First-principles data

compound; space group; functional; result; observed
La2Ni2Sr; P4/mbm, #127; r²SCAN; heat of formation -0.1 eV/atom; -
Cd2Cs2SrTe4; C2/m, #12; r2SCAN+rVV10; theoretical lowest direct energy gap with spin–orbit effects 1.73 eV; -
ClFHg2In2; Pmc21, #26; r2SCAN+rVV10; "n(Cl 3p) per atom summed over filled states 5.3; Cl 3p-band center vs. EF (occupied states) -4.53 eV; n(F 2p) per atom summed over filled states 5.6; F 2p-band center vs. EF (occupied states) -5.76 eV"; -
YTiS3; Pnma; r²SCAN; heat of formation -2.0 eV/atom; -
Ir2PtTe6; C2/m, #12; r2SCAN+rVV10; "n(Pt 5d) per atom summed over filled states 8.8; Pt 5d-band center vs. EF (occupied states) -4.39 eV; n(Ir 5d) per atom summed over filled states 8.0; Ir 5d-band center vs. EF (occupied states) -3.29 eV; n(Te 5s) per atom summed over filled states 1.9; Te 5s-band center vs. EF (occupied states) -12.21 eV"; -
C14 Mn2Ti; -; r²SCAN; heat of formation -0.1 eV/atom; formation enthalpy -87 kJ/mol (give or take 0.023, at 298 K, by drop calorimetry)
Ga3Ru4Sn; P4/mmm, #123; r²SCAN; "dNN(Ru–Ga) 2.62 Å; dNN(Ru–Sn) 2.67 Å"; -
MoNbZr; Imma, #74; r²SCAN; "width of the hyperbolic frequency range 0.00 eV; interband ε2 averaged over 800–2500 nm 49"; -